[r²SCAN] orthorhombic perovskite ZrSrO3 (space group Pnma): volume = 13.9 Å³/atom [experimental value: volume = 13.79 Å³/atom (diffraction)]